Calculated properties

## C6H14O5 (space group C2), at 3 GPa
LDA results
orientationally averaged effective hole mass (harmonic average): 2.077 m_e

## Cl1 Lu1 Se1 (space group Pmmn)
r²SCAN+D3(BJ) results
remark: doubtful
electron band mass: 1.44 m_e

## At1 C1 N1 (space group R3m)
TASK results
remark: doubtful
electron band mass: 0.80 m_e

## Ag1 C1 N1 O1 (space group P21/m)
HSE06+D3 results
volume: 16.0 Å³ per atom
measured: volume 14.89 Å³/atom (diffraction)

## C6H16ClN (space group P31c), pressure: 1 GPa
HSE06+D3(BJ) results
calculated lowest direct band-gap energy E_dir: 7.715 eV

## BaRu2Ge2 (space group Fddd), +3% biaxial strain in the (010) plane
PBEsol results
near-Fermi-level density of states (DOS, window half-width ≈ 0.2 eV): 0.298 states/eV per atom
energy relative to the unstrained structure: 18.61 meV per atom
mean in-plane normal stress in the tension-positive convention: 4.543 GPa

## Pb3 S2 Se2 Sn1 (space group Pmm2)
r2SCAN results
remark: doubtful: the gap is so narrow that the bands may be inverted
electron band mass: 0.14 m_e

## PbNa2GeO4 (space group I222), on the lattice of PbAg2GeO4
HSE06 results
calculated bandgap energy: 3.79 eV

## Ag1 Ba1 Bi1 Pd1 Sb1 (space group Pma2)
r2SCAN results
volume: 26.8 Å³ per atom

## Co2 Ga1 Hf1 (space group P4/mmm)
PBEsol results
near-Fermi-level density of states (DOS, window half-width ≈ 0.4 eV): 0.747 states/eV per atom
relative energy vs. Fm-3m ordering: 86.08 meV per atom

## C1 Pb1 V3 (space group Cmcm)
PET-OMAD-S (machine-learned potential) results
remark: without LO-TO splitting
highest phonon wavenumber at q = 0 (without LO–TO splitting): 773 cm^-1

## Al8 As1 N2 P4 Sb1 (space group Amm2)
PBEsol results
volume: 18.4 Å³ per atom

## Ni3 Se4 V1 (space group P-42m)
PET-OMat-S (machine-learned potential) results
bulk modulus B: 41 GPa

## B1 Co2 Fe1 (space group Pnma), under biaxial strain of +2.4% in the (010) plane
PBEsol results
net magnetization: 1.13 Bohr magnetons per atom

## Mg3La3IrPd2 (space group P-62m)
WC results
near-Fermi-level density of states (DOS, window half-width ≈ 0.2 eV): 0.697 states/eV per atom

## lead carbonate (PbCO3) (space group Pmmn)
r²SCAN+rVV10 results
threshold energy for strong absorption (10 per micrometer): 4.404 eV
spectral reflectance at 589 nm: 13.80 %
refractive index at a wavelength of 589 nm: 2.182
k at 589 nm: 0.000
refractive index at a wavelength of 193 nm: 2.390
k at 193 nm: 1.334
measured: PbCO3 (cerussite, Pnma): refractive index 2.08 (at 589 nm, single value)

## Ba2Ta3O8 (space group C2/m)
r2SCAN results
⟨d⟩ from the Ta site to its 6 NNs: 2.072 Å

## Nb2 Pd3 Ru1 Si4 (space group P-4m2), pressure: 15 GPa
LDA results
near-Fermi-level density of states (DOS, window half-width ≈ 0.2 eV): 0.504 states/eV per atom

## TiTa2NbS8 (space group P2/m)
HSE06+D3(BJ) results
volume: 17.9 Å³ per atom

## La1 P1 Rh2 (space group Cmmm)
HSE06 results
calculated bandgap energy: 0.00 eV

## Ni3 W1 (space group Pm-3n)
PBEsol results
near-Fermi-level density of states (DOS, window half-width ≈ 0.2 eV): 0.239 states/eV per atom
modulus of rigidity (Hill average): 55.76 GPa
VRH-averaged elastic modulus E: 156.5 GPa
elastic stiffness constant C11: 502.7 GPa
elastic stiffness constant C12: 154.0 GPa
elastic stiffness constant C44: 19.42 GPa

## Cd1 Co1 Ni2 (space group P4/mmm)
PET-OMat-S (machine-learned potential) results
volume: 13.0 Å³ per atom

## distrontium iridium tetroxide (Sr2IrO4) (space group P4/mmm), under biaxial strain of -3% in the (100) plane
r2SCAN results
volume: 15.7 Å³ per atom
measured: unstrained Sr2IrO4 (I41/acd): volume 13.89 Å³/atom (diffraction)

## barium acetylide (BaC2) (space group C2/c)
PBEsol results
Debye temperature ΘD from the average sound velocity: 174.6 K

## Ba3Bi2C7 (space group I4/mmm)
MACE-MPA-0 (machine-learned potential) results
minimum optical phonon frequency ω_min at the Γ point (imaginary modes negative): -334.9 cm^-1

## Nb1 Pd1 Si1 (space group Pnma), under biaxial strain of -1.2% in the (010) plane
PBEsol results
remark: doubtful: the average over energy may be far from the value at the Fermi level itself, and can even change the other way
near-Fermi-level density of states (DOS, window half-width ≈ 0.4 eV): 0.572 states/eV per atom

## SrSn2Se3 (space group Immm)
HSE03 results
calculated lowest direct band-gap energy E_dir: 1.059 eV

## Al2 La1 O6 Y1 (space group Imm2)
PBEsol results
electron band mass: 0.78 m_e

## Cd2 Co1 V1 (space group P4/mmm)
PBEsol results
spectral reflectance at 589 nm: 54.41 %
refractive index at a wavelength of 589 nm: 3.075
k at 589 nm: 3.221
refractive index at a wavelength of 193 nm: 1.082
k at 193 nm: 2.087

## Cu2InGaS4 (space group I-42m)
r2SCAN results
lattice parameter along the a axis: 5.426 Å
c: 10.78 Å
density ρ: 4.603 g/cc
mean distance to the closest neighbouring atom: 2.324 Å

## BaSbO3 (space group C2/m)
r2SCAN results
remark: doubtful
electron band mass: 0.27 m_e

## ZrSb2O6F2 (space group P-3m1)
SevenNet-0+D3(BJ) (machine-learned potential) results
elastic stiffness constant C44: 23.90 GPa
ν (Hill average): 0.279